| Formula | Symmetry | experiment | Theory | Remark | Result |
|---|---|---|---|---|---|
| molysite (iron(III) chloride) | R-3 | ordered moment = 4.3 μB (for Fe, 4.2 K) | rVV10 | not the ground state | elastic tensor component C<sub>44</sub> 5.84 GPa; largest atomic spin magnetic moment 3.886 μB; isotropic Poisson ratio (VRH) 0.279 |
| Sn3Cu2AgS8 | R-3m | - | PET-OMat-S (machine-learned potential) | - | elastic tensor component C<sub>44</sub> 6.79 GPa; isotropic Poisson ratio (VRH) 0.367; speed of sound (longitudinal, polycrystalline) 3.913 km s⁻¹; transverse elastic wave velocity in the polycrystal 1.792 km s⁻¹; Debye temperature derived from elastic moduli 213.9 K |
| lutetium polonide | P6<sub>3</sub>/mmc | - | PET-MAD-S 1.6 (machine-learned potential) | - | elastic tensor component C<sub>44</sub> 30.40 GPa; isotropic Poisson ratio (VRH) 0.285; speed of sound (longitudinal, polycrystalline) 2.779 km s⁻¹; transverse elastic wave velocity in the polycrystal 1.523 km s⁻¹; Debye temperature derived from elastic moduli 163.3 K |
| AuCo5Sn6 | P-3m1 | - | PET-OMat-S (machine-learned potential) | - | elastic tensor component C<sub>44</sub> 61.47 GPa; isotropic Poisson ratio (VRH) 0.332; speed of sound (longitudinal, polycrystalline) 4.030 km s⁻¹; transverse elastic wave velocity in the polycrystal 2.022 km s⁻¹; Debye temperature derived from elastic moduli 256.5 K |
| Mn<sub>2</sub>Fe<sub>9</sub>Co | P-6m2 | - | MEAM (force field) | - | elastic tensor component C<sub>44</sub> 39.38 GPa; isotropic Poisson ratio (VRH) 0.375; speed of sound (longitudinal, polycrystalline) 5.449 km s⁻¹; transverse elastic wave velocity in the polycrystal 2.435 km s⁻¹; Debye temperature derived from elastic moduli 359.3 K |
| Li<sub>2</sub>WS<sub>4</sub> | I-42m | - | LDA | doubtful: it relaxed to a cell whose proportions differ from the given one's by over 8% | elastic tensor component C<sub>44</sub> 11.29 GPa; isotropic Poisson ratio (VRH) 0.299 |
| V2PtAuNi8 | P-4m2 | - | MACE-MPA-0 (machine-learned potential) | - | elastic tensor component C<sub>44</sub> 102.6 GPa; isotropic Poisson ratio (VRH) 0.314; speed of sound (longitudinal, polycrystalline) 5.657 km s⁻¹; transverse elastic wave velocity in the polycrystal 2.947 km s⁻¹; Debye temperature derived from elastic moduli 425.5 K |
| HfTa<sub>7</sub> | P4/mmm | - | MACE-MPA-0 (machine-learned potential) | - | elastic tensor component C<sub>44</sub> 36.27 GPa; isotropic Poisson ratio (VRH) 0.426; speed of sound (longitudinal, polycrystalline) 3.625 km s⁻¹; transverse elastic wave velocity in the polycrystal 1.304 km s⁻¹; Debye temperature derived from elastic moduli 166.0 K |
| Al<sub>2</sub>AgAuO<sub>4</sub> | P-6m2 | - | SevenNet-l3i5 (machine-learned potential) | - | elastic tensor component C<sub>44</sub> 21.96 GPa; isotropic Poisson ratio (VRH) 0.343 |
| LiHg<sub>2</sub>TlTe<sub>4</sub> | I-42m | - | PBEsol | - | elastic tensor component C<sub>44</sub> 14.47 GPa; isotropic Poisson ratio (VRH) 0.344; speed of sound (longitudinal, polycrystalline) 2.576 km s⁻¹; transverse elastic wave velocity in the polycrystal 1.255 km s⁻¹; Debye temperature derived from elastic moduli 129.7 K |
| Tl<sub>4</sub>O<sub>5</sub>Te | I4/m | - | SevenNet-l3i5 (machine-learned potential) | - | elastic tensor component C<sub>44</sub> 9.98 GPa; isotropic Poisson ratio (VRH) 0.263; speed of sound (longitudinal, polycrystalline) 1.878 km s⁻¹; transverse elastic wave velocity in the polycrystal 1.065 km s⁻¹; Debye temperature derived from elastic moduli 128.2 K |
| B<sub>2</sub>Al<sub>3</sub>NP<sub>4</sub> | R3m | - | PET-MAD-S 1.6 (machine-learned potential) | - | elastic tensor component C<sub>44</sub> 75.57 GPa; isotropic Poisson ratio (VRH) 0.217; H<sub>V</sub> (empirical estimate) 12.40 GPa; speed of sound (longitudinal, polycrystalline) 9.108 km s⁻¹; transverse elastic wave velocity in the polycrystal 5.474 km s⁻¹; Debye temperature derived from elastic moduli 738.1 K |
| HgZn<sub>2</sub>S<sub>2</sub>Se | R3m | - | Stillinger-Weber (force field) | - | elastic tensor component C<sub>44</sub> 25.05 GPa; isotropic Poisson ratio (VRH) 0.348; speed of sound (longitudinal, polycrystalline) 4.347 km s⁻¹; transverse elastic wave velocity in the polycrystal 2.097 km s⁻¹; Debye temperature derived from elastic moduli 249.2 K |
| Y<sub>2</sub>Pd<sub>5</sub>Si<sub>2</sub> | P4/mmm | - | SevenNet-l3i5 (machine-learned potential) | - | elastic tensor component C<sub>44</sub> 45.06 GPa; isotropic Poisson ratio (VRH) 0.364; speed of sound (longitudinal, polycrystalline) 4.746 km s⁻¹; transverse elastic wave velocity in the polycrystal 2.195 km s⁻¹; Debye temperature derived from elastic moduli 282.8 K |
| elemental silver | - | C44 = 45.5 GPa (fcc, single crystal), Poisson's ratio = 0.367 (isotropic), longitudinal speed of sound = 3.83 km/s, transverse speed of sound = 1.61 km/s (polycrystal, 295 K), Debye temperature = 220 K (approximate, rounded value) | PBEsol | - | elastic tensor component C<sub>44</sub> 53.59 GPa; isotropic Poisson ratio (VRH) 0.365; speed of sound (longitudinal, polycrystalline) 3.920 km s⁻¹; transverse elastic wave velocity in the polycrystal 1.807 km s⁻¹; Debye temperature derived from elastic moduli 237.4 K |
| Ga3AlTeSe3 | P3m1 | - | PET-OMAD-S+D3(BJ) (machine-learned potential) | - | elastic tensor component C<sub>44</sub> 13.15 GPa; isotropic Poisson ratio (VRH) 0.261 |